DFT results

Calculations on rhombohedral Ga2CaAs2 (space group R-3m) with r2SCAN-L yield a formation energy from the elements of -0.73 eV/atom.
With DFT (r2SCAN), we obtain for monoclinic SnGa2Te4 (space group C2/m) a formation energy from the elements of -0.24 eV/atom.
With BEEF-vdW, we obtain for tetragonal AlInCu2Au2Ti2 (space group P-4m2) a formation energy from the elements of -0.23 eV/atom.
Calculations on AlB2-type Zn2Sc (-3% (0001) biaxial strain, out-of-plane dimension fixed) with PET-OMat-S (machine-learned potential) yield a lowest zone-center optical phonon frequency (negative if imaginary) of 113.8 cm^-1.
With MS-PBEl, we obtain for Ga4PAsSb2 (space group R3m) an average DOS within approximately ±0.2 eV of the Fermi level of 0.026 states/eV per atom.
With WC, we obtain for beta1-Ni3Si a lowest zone-center optical phonon frequency (negative if imaginary) of 203.7 cm^-1.
With MVS, we obtain for hexagonal LiSrSb (space group P-6m2) a me* of 0.62 mₑ.
With PET-OMat-S (machine-learned potential), we obtain for orthorhombic CrNb5 (space group Cmmm) a K0 of 179 GPa.
With r2SCAN+D4, we obtain for orthorhombic Cu4K3RbO4 (space group Imm2) a me* of 1.05 mₑ.
With DFT (r2SCAN), we obtain for CaAuF5 (space group P-1) (+0.5% biaxial strain in the (001) plane) a lattice parameter a of 4.311 Å, a cell length c of 5.941 Å, a crystallographic density Dx of 4.615 g cm⁻³, a mean nearest-neighbor separation of 1.993 Å, a shortest F–X distance (X in the first shell) of 1.924 Å and a maximum first-shell F–neighbour separation r_max of 2.156 Å.
With PET-MAD-S 1.6 (machine-learned potential), we obtain for orthorhombic ordered Sn0.1Si0.4Ge0.5 (space group Imm2) a V/N of 22.7 A^3/atom.
With hybrid DFT (HSE06), we obtain for rhombohedral BiSc2KO6 (space group R3) (under 8 GPa pressure) a computed minimum vertical band gap of 3.248 eV.
Calculations on monoclinic BiAlGaSb (space group Cc) (+4.5% shear deformation between [001] and [010]) with DFT-PBEsol yield a lowest zone-center optical phonon frequency (negative if imaginary) of 40.62 cm^-1.
With PET-OMAD-S (machine-learned potential), we obtain for tetragonal ZrScN2 (space group P4/mmm) (under uniaxial strain of -1% in the [110] direction) a V/N of 11.3 A^3/atom.
Calculations on rhombohedral SnCdPb2Se4 (space group R3m) (under uniaxial strain of -1.6% in the [0001] direction) with DFT-PBEsol (remark: doubtful: the gap is so narrow that the bands may be crossed or inverted) yield a computed minimum vertical band gap of 0.090 eV.
With hybrid DFT (HSE06), we obtain for monoclinic ScGaMgSe2Te2 (space group C2) a computed band gap Eg of 1.67 eV.
Calculations on tetragonal PdPtHf4 (space group P4/mmm) with HISS yield a V/N of 19.5 A^3/atom.
Calculations on tetragonal CdP2 (space group I4122) with DFT-PBEsol yield a lowest zone-center optical phonon frequency (negative if imaginary) of 64.21 cm^-1, an orientation-averaged phonon thermal conductivity at 300 K of 5.038 W m⁻¹ K⁻¹, a κ_lat ⊥ c at 300 K of 4.091 W m⁻¹ K⁻¹, a lattice thermal conductivity κL along c at 300 K of 6.933 W m⁻¹ K⁻¹ and a Tr(κL)/3 at 300 K with zero isotopic mass variance of 5.116 W m⁻¹ K⁻¹. Measurements on CdP2 (P43212) find a thermal conductivity of 15 W/(m K) (single crystal, 300 K).
With HSE03, we obtain for rhombohedral Ga5N2PAs2 (space group R3m) a computed band gap Eg of 0.00 eV.
With PET-OMat-S (machine-learned potential), we obtain for InGa4P5 (space group Imm2) a formation energy from the elements of -0.37 eV/atom.
With MACE-MPA-0 (machine-learned potential), we obtain for A15 AuV3 (-1.2% (001) biaxial strain) a V/N of 14.5 A^3/atom. As measured, unstrained AuV3 (Pm-3m) has a volume of 15.57 Å³/atom (diffraction).
Calculations on tetragonal GaMg2AgS4 (space group I-42m) (at the lattice parameters of AgCd2GaS4) with DFT (r2SCAN) yield a mean nearest-neighbor separation of 2.399 Å and a ⟨d⟩ from the Mg site to its 4 NNs of 2.497 Å.
Calculations on tetragonal Fe7MnN2 (space group I4/mmm) with DFT-PBEsol (remark: doubtful) yield a V/N of 10.1 A^3/atom.
Calculations on monoclinic SnRbS2F (space group P21/m) with WC yield a V/N of 23.8 A^3/atom.
With PET-MAD-S 1.6 (machine-learned potential), we obtain for triclinic GaAlIn2S6 (space group P1) a formation energy from the elements of -0.90 eV/atom.
With GAM, we obtain for hexagonal AlAgO2 (space group P63/mmc) (+1.5% (11-20) biaxial strain) (remark: without LO-TO splitting) an ω_max(Γ) of 712 cm^-1. Measurements on unstrained AlAgO2 (3-layer polytype, R-3m) find a highest zone-centre phonon of 711 cm⁻¹ (powder, Raman).
With DFT (LDA), we obtain for CdI2-type VI2 (space group P-3m1) (under uniaxial strain of -3% in the [1-100] direction) a maximum spin magnetic moment on a single atom of 2.663 Bohr magnetons, a strain energy of 5.077 meV/atom and a σ_uniaxial (tensile > 0) of -1.792 GPa.
With TASK, we obtain for 4H-SnS2 (under uniaxial strain of -2.4% in the [11-20] direction) a computed minimum vertical band gap of 2.395 eV. As measured, unstrained SnS2 (CdI2 type (C6), P-3m1) has a smallest direct gap of 2.88 eV (direct transition, optical absorption).
With DFT-PBEsol, we obtain for rhombohedral Zn5SSe2Te2 (space group R3m) a c13 of 35.08 GPa, a c33 of 111.1 GPa, a c44 of 23.32 GPa, a ν_VRH of 0.301, an aggregate compressional wave velocity VP of 4.212 km/s and a shear sound speed (polycrystalline) of 2.246 km/s.
Calculations on YNbO4 (space group P2/c) with evGW0@r2SCAN yield a computed band gap Eg of 5.46 eV. In the lab, YNbO4 (monoclinic fergusonite, C2/c) shows a band gap of 4.56 eV (powder, 300 K, diffuse reflectance).
Calculations on TiWRu4Al2 (space group P4/mmm) with DFT-PBEsol yield a K0 of 257 GPa.
With DFT (r2SCAN), we obtain for YLiSSe (space group Cmm2) a V/N of 22.6 A^3/atom.